Crystal	Space group	Case	expt.	Method	Remark	Result
intermetallic Sr2Mg2GaSn	Pmc21, no. 26	-	-	LAK	doubtful: it includes the strain energy of another functional's geometry	ΔE_mix vs. Pnma SrMgSn and Pnma SrMgGa 9.458 meV/atom
cadmium zinc oxide (CdZn2O3)	Cc, no. 9	neutral vacancy on the oxygen sublattice (site 2 of 3), 36-atom cell	-	DD-PBE0	-	calculated widest gap in the density of states around EF 2.126 eV; calculated E_gap (HOMO-LUMO) 2.126 eV
intermetallic LiYbPb	-	slab model of the (11-20) surface, about 10 Å thick, with Au for the outermost Li	-	DFT (r2SCAN)	doubtful	DOS within ~0.2 eV of EF 2.527 states/eV per atom
intermetallic La2ZnIn	P4/mmm, no. 123	(110)-oriented surface, 5.3 Å film	-	hybrid DFT (HSE06)	doubtful: it includes the strain energy of another functional's geometry	surface energy γ 0.9 J/m^2
A15 Mo3Si	Pm-3n	Sr substituting for Mo, 1 in 24	-	HSEsol	-	DOS within ~0.4 eV of EF 0.395 states/eV per atom
intermetallic Pt5Ni7	C2/m, no. 12	(001)-oriented surface, 5.5 Å film	-	HISS	doubtful: the cells may be in different spin or electronic states, so their differences needn't come from the stated change	magnetic moment per atom 0.7 μB/atom
intermetallic Ag3Cu	P4/nmm, no. 129	neutral interstitial copper, 32-atom cell, Cu-rich	-	DFT (LDA)	doubtful: it includes the strain energy of another functional's geometry	ΔEf 1.7 eV
intermetallic LaIrAl	Pnma, no. 62	(010)-oriented surface, 8.5 Å film	-	optB88-vdW	-	electron work function 3.1 eV
SrLaIr2Ga2	P-3m1	(11-20) surface, 8.6 Å film	-	DFT (r2SCAN)	-	surface energy γ 1.1 J/m^2
potassium scandium selenide (KScSe2)	R3m, no. 160	(11-20)-oriented surface, 5.9 Å film	-	hybrid DFT (HSE06)	-	calculated energy band gap 2.3 eV
Ga6NP2As3	Pm, no. 6	gallium-site zinc (site 6 of 6), 1 in 12	-	r²SCAN+rVV10+SOC	-	energy of substitution 0.8 eV
intermetallic PdCd	P4/mmm, no. 123	-	-	mBEEF	-	calculated energy band gap 0.0 eV
Sc3Sb2S	P-3m1, no. 164	(10-10)-oriented surface, 13.6 Å film	-	v2-sregTM	-	calculated energy band gap 0.0 eV
eta2-AlCu	C2/m, no. 12	aluminum-site mercury (next to 3 Al and 8 Cu), 5% Hg	-	hybrid DFT (HSE06)	-	DOS within ~0.4 eV of EF 0.187 states/eV per atom
kesterite-type Cu2ZnSnSe4	-	-	-	HISS	-	calculated E_gap (HOMO-LUMO) 1.413 eV
intermetallic MgLaSn	P31m, no. 157	neutral interstitial tin, 27-atom cell	-	DFT (r2SCAN)	-	DOS within ~0.4 eV of EF 0.530 states/eV per atom
rubidium lanthanum bismuth selenide (Rb2LaBiSe4)	P2/m, no. 10	bismuth-site zinc, 1 in 4	-	DFT (r2SCAN)	-	calculated E_gap (HOMO-LUMO) 0.780 eV
ordered In0.25Al0.5Ga0.25P0.5Sb0.5	P1, no. 1	-	-	DFT (PBEsol)	-	formation energy -0.2 eV per atom
CsHgFCl2	P21/m	-	-	SevenNet-l3i5 (machine-learned potential)	-	atomic volume 31 Å³ per atom
Ca2PN3	Cmce, no. 64	(001)-oriented surface, 5.6 Å film	-	hybrid DFT (HSE06)	-	calculated direct band gap 3.142 eV
B19 WIr	Pmma, no. 51	(110)-oriented surface, 8.2 Å film	-	DFT (r2SCAN)	-	electron work function 4.5 eV
ordered Sn0.25Ge0.75	Imm2, no. 44	-	-	MACE-MPA-0 (machine-learned potential)	-	atomic volume 26 Å³ per atom
lanthanum yttrium sulfide (LaY3S6)	P21/m, no. 11	(010)-oriented surface, 6.0 Å film	-	DFT (r2SCAN)	-	calculated energy band gap 2.4 eV
3R beta-CuCNS	R3m, no. 160	-	band gap 3.6 eV (beta, hexagonal (rhombohedral), powder, UV-visible absorption)	vdW-DF2	-	calculated widest gap in the density of states around EF 2.309 eV; calculated E_gap (HOMO-LUMO) 2.309 eV
uranium cadmium oxide (UCdO4)	Cmmm, no. 65	neutral vacancy on the uranium sublattice, 24-atom cell, from the pure elements	-	hybrid DFT (HSE06)	doubtful: it includes the strain energy of another functional's geometry	ΔEf 24.1 eV
TaW4S9Te	R3m, no. 160	neutral vacancy on the tungsten sublattice (site 1 of 4), 45-atom cell	-	r²SCAN+rVV10	-	average nearest-neighbor outward relaxation at the defect site 0.041 Å; largest displacement magnitude among host-lattice atoms 0.340 Å
intermetallic RhAl8	I4/mmm, no. 139	(101)-oriented surface, 10.7 Å film	-	hybrid DFT (HSE06)	doubtful: it includes the strain energy of another functional's geometry	surface energy γ 1.1 J/m^2
magnesium nickel silicide (Mg2NiSi)	P63/mmc, no. 194	(11-20)-oriented surface, 8.2 Å film	-	HISS	-	DOS within ~0.2 eV of EF 0.202 states/eV per atom
ordered Cs1.5Rb0.5Te	P-4m2, no. 115	neutral vacancy on the cesium sublattice (site 1 of 3), 24-atom cell	-	vdW-DF-C09	doubtful: the moment doesn't fit the electron count, so bands are partly filled on this k-mesh	M_tot per cell 0.888 μB; maximum site-projected spin moment 0.126 μB
RbSbO2	C2/c	(001) surface, 4.7 Å film	-	r²SCAN+D3(BJ)-ATM	-	conduction band minimum below the vacuum level 1.8 eV
intermetallic Au6InSn3	Cmc21, no. 36	-	-	DFT (r2SCAN)	without LO-TO splitting	highest Γ-point phonon frequency 153 cm^-1
Sc3Se	Cmcm	-	-	DFT (PBEsol)	-	formation energy -0.9 eV per atom